Calculated properties

Q: What does PBE give for BaNi4In12 (Im-3)?
A: The volume is 27 Å³/atom.

Task: estimate the MACE-MPA-0 (machine-learned potential) result for InGaAl2O6 (R3) (-1% (10-10) biaxial strain).
Answer: volume 10 Å³/atom

Q: What does PBEsol give for Ca2Ge (P6_3/mmc)?
A: The density of states within about 0.2 eV of the Fermi level is 0.089 states/eV per atom.

Task: estimate the PBE result for CdPbSi2O7 (C2).
Answer: energy of formation -1.9 eV/atom

Q: What does PBEsol give for Rb4CrS4 (P-43m)?
A: The volume is 31 Å³/atom.

Task: estimate the rev-vdW-DF2 result for SnGe3Se3Te (Pm).
Answer: lattice constant a 4.476 Å, lattice constant b 4.035 Å, lattice constant c 11.34 Å, density 5.683 g/cm³, mean distance to the nearest neighbour 2.638 Å and β of the conventional cell 90.45 °

Q: What does PET-MAD-S 1.6 (machine-learned potential) give for Al3P2As (P3m1) (remark: without LO-TO splitting)?
A: The top optical phonon is 440 cm-1.

Q: What does PBE give for RbLaS2 (R-3m)?
A: The mean electron mass is 0.66 m_e.

Q: What does r²SCAN give for PdNi3GeSi3 (Pm) (+1% (100) biaxial strain)?
A: The density of states within about 0.2 eV of the Fermi level is 0.273 states/eV per atom, the energy relative to the unstrained cell is 2.195 meV/atom and the mean in-plane stress, positive in tension is 2.638 GPa.

Task: estimate the PBEsol result for TaMo2B6 (P6/mmm) (+1.5% shear strain between [11-20] and [1-100]).
Answer: density of states within about 0.2 eV of the Fermi level 0.483 states/eV per atom and shear stress 3.132 GPa

Q: What does LDA give for Rb2Ca2AsSb (P4mm) (+1.5% (001) biaxial strain)?
A: The energy relative to the unstrained cell is 1.789 meV/atom and the mean in-plane stress, positive in tension is 0.527 GPa.

Task: estimate the PBE+D3(BJ) result for Zr2SeTe3 (P3m1).
Answer: energy of formation -0.9 eV/atom

Task: estimate the PBEsol result for inverse Heusler Mn2CoAl (F-43m) (remark: doubtful; without LO-TO splitting).
Answer: top optical phonon 381 cm-1

Q: What does EAM (force field) give for WMo (Pmm2) (ε_[010] = -2.4%, uniaxial)?
A: The energy relative to the unstrained cell is 10.28 meV/atom and the uniaxial stress, positive in tension is -8.583 GPa.

Q: What does PBEsol give for Cd2ZnTe3 (I-4m2) (ε_[001] = -1%, uniaxial)?
A: The volume is 32 Å³/atom.

Task: estimate the rev-vdW-DF2 result for VPtSe2Te2 (P2/m) (in the WPtSe2Te2 lattice).
Answer: net moment 0.3 μB/atom

Q: What does HSE06@PBE give for Pb2HfGeSi2N8 (Cm) (on the lattice of Sn2HfGeSi2N8)?
A: The computed smallest direct gap is 1.525 eV.

Q: What does PBE give for NaCl-type MnTe (remark: not the ground state)?
A: The volume is 24 Å³/atom.
Measurements on MnTe (Fm-3m) find a volume of 26.73 Å³/atom (diffraction).

Task: estimate the PBEsol result for Rb2ScAgCl6 (P4/mmm) (+2% uniaxial strain along [110]).
Answer: lattice constant a 7.414 Å, lattice constant c 5.005 Å, density 3.240 g/cm³, mean distance to the nearest neighbour 2.692 Å, shortest distance from Rb to its first shell of neighbours 3.606 Å and longest distance from Rb to its first shell of neighbours 3.707 Å

Task: estimate the PBEsol result for a 2D sheet of WSe2.
Answer: mean in-plane Young's modulus of the sheet 125.8 N/m

Q: What does PBE give for Cu2CdSnO4 (C2/m) (+1.5% (001) biaxial strain)?
A: The energy relative to the unstrained cell is 3.789 meV/atom and the mean in-plane stress, positive in tension is 3.049 GPa.

Task: estimate the PBE result for ZrVN2 (P-6m2).
Answer: lowest optical phonon at the zone centre (negative if imaginary) 162.7 cm⁻¹

Task: estimate the PBEsol result for a sheet of ZrTe2.
Answer: mean distance to the nearest neighbour 2.877 Å, height between the outermost atoms 3.630 Å, lattice constant a 3.866 Å and mean distance from the Te site to its 3 nearest neighbours 2.877 Å

Task: estimate the GW (G0W0@PBE) result for Ba2SnTiO6 (Amm2).
Answer: computed smallest direct gap 4.178 eV

Q: What does LDA give for Gd2RuMnO6 (Fm-3m)?
A: The lowest optical phonon at the zone centre (negative if imaginary) is -297.1 cm⁻¹.

Task: estimate the PBEsol result for BaCuF4 (Cmc2_1) (ε_[100] = +2%, uniaxial).
Answer: density of states within about 0.4 eV of the Fermi level 0.311 states/eV per atom and energy relative to the unstrained cell 0.915 meV/atom

Task: estimate the PET-OMat-S (machine-learned potential) result for BaHg2SnSe4 (I222).
Answer: lowest optical phonon at the zone centre (negative if imaginary) 20.66 cm⁻¹

Task: estimate the LDA result for alpha-BeCl2 (+3.6% (001) biaxial strain).
Answer: mean electron mass 0.64 m_e

Q: What does r²SCAN give for KSr3V4O12 (P2)?
A: The net moment is 0.1 μB/atom.

Task: estimate the PBEsol result for FeMoAs2 (Pmn2_1).
Answer: density of states within about 0.2 eV of the Fermi level 0.620 states/eV per atom, spin polarisation near the Fermi level -58.48 % and largest spin moment on one atom 1.924 μB

Task: estimate the PBEsol result for Rh2P (Fm-3m).
Answer: volume 14 Å³/atom
In the lab, it shows a volume of 13.90 Å³/atom (diffraction).

Q: What does PBEsol give for Hf2Zr5N7 (C2/m) (C2/m-ordered, unlike-pair fraction 38%)?
A: The volume is 12 Å³/atom.